First-principles data

1. CsCl-type RuTi: DFT-PBEsol volume 14 Å³/atom [observed: volume = 14.47 Å³/atom (diffraction)]
2. high quartz (SiO2): PBE+D3 volume 14 Å³/atom [observed: volume = 13.23 Å³/atom (diffraction)]
3. L10 ZnPt (P4/mmm), +2% biaxial strain in the (001) plane: DFT (LDA) volume 14 Å³/atom [observed: unstrained ZnPt (P4/mmm): volume = 14.40 Å³/atom (diffraction)]
4. monoclinic Zn3CdS4 (Pm), -0.8% biaxial strain in the (100) plane: DFT-PBEsol volume 20 Å³/atom
5. tetragonal SnHfSr2O6 (P4/mmm): optB88-vdW volume 14 Å³/atom
6. tetragonal ZnCu2Ni (P4/mmm), at 3 GPa: PET-OMAD-S (machine-learned potential) volume 11 Å³/atom [observed: ZnCu2Ni (P4/mmm) at ambient pressure: volume = 12.01 Å³/atom (diffraction)]
7. orthorhombic Bi2Ag2Au (Cmce), at 0.5 GPa: DFT-PBEsol volume 22 Å³/atom
8. NaNbF3 (Pm-3m), at 12 GPa: DFT-r2SCAN volume 14 Å³/atom
9. trigonal LuAlLa2O6 (P3m1): SevenNet-0 (machine-learned potential) volume 14 Å³/atom
10. NiFe (P4/mmm): PET-OMat-S (machine-learned potential) volume 11 Å³/atom
11. rutile HfO2: DFT-PBE volume 13 Å³/atom [observed: HfO2 (P21/c): volume = 11.53 Å³/atom (diffraction)]
12. trigonal Sn3Ge3Si2 (P3m1), at 1.5 GPa: DFT-PBEsol volume 25 Å³/atom
13. AlSb (Pmmn), +0.8% biaxial strain in the (100) plane: DFT-r2SCAN (remark: doubtful) volume 24 Å³/atom [observed: unstrained AlSb (F-43m): volume = 28.86 Å³/atom (diffraction)]
14. trigonal SnSi3C2Ge2 (P3m1): GFN1-xTB (tight binding) volume 17 Å³/atom
15. trigonal WSiC2 (P3m1), +1.5% biaxial strain in the (0001) plane: DFT-PBEsol volume 12 Å³/atom
16. In5P4As (Imm2), +3% uniaxial strain along [010]: DFT-PBE volume 27 Å³/atom
17. tetragonal ZnMgO2 (P-4m2), at 5 GPa: PBE+D3(BJ)-ATM volume 12 Å³/atom
18. MgZn2O3 (I-4m2): DFT-PBEsol volume 12 Å³/atom
19. tetragonal Co9SmGe4 (I4/mcm): DFT-PBE volume 13 Å³/atom
20. tetragonal AlGaZnSe4 (I-4), at 0.5 GPa: PET-OMat-S+D3(BJ) (machine-learned potential) volume 23 Å³/atom
21. trigonal MgGeN2 (P3m1), -0.5% biaxial strain in the (0001) plane: DFT (LDA) volume 12 Å³/atom
22. orthorhombic Ga3N2As (Imm2): DFT-PBE volume 15 Å³/atom
23. Pb2SnTiO6 (Fm-3m), at 1.5 GPa: DFT-PBEsol volume 13 Å³/atom
24. W5Mo2N7 (P-6m2), +1% uniaxial strain along [0001]: DFT-PBEsol volume 10 Å³/atom
25. hexagonal MgKAs (P63mc): PET-OMat-S (machine-learned potential) volume 34 Å³/atom
26. monoclinic Mn2P2O7 (P21/c), -0.8% biaxial strain in the (001) plane: MACE-MPA-0 (machine-learned potential) (remark: not the ground state) volume 12 Å³/atom [observed: unstrained Mn2P2O7 (C2/m): volume = 11.45 Å³/atom (diffraction)]
27. cubic Ga4C (P-43m): rev-vdW-DF2 volume 16 Å³/atom
28. zinc-blende ZnO, -4.5% biaxial strain in the (110) plane: Tersoff (force field) volume 12 Å³/atom [observed: unstrained ZnO (P63mc): volume = 11.90 Å³/atom (298 K, diffraction)]
29. cubic GaCd3N (Pm-3m): AM05 volume 19 Å³/atom
30. TiTaNb2Ru4 (Amm2): DFT-PBEsol volume 15 Å³/atom
31. Cu2GaAlSe4 (I-4): DFT-PBE volume 22 Å³/atom
32. rutile TiO2 (P42/mnm): PBE+D3(BJ)-ATM volume 10 Å³/atom [observed: volume = 10.41 Å³/atom (diffraction)]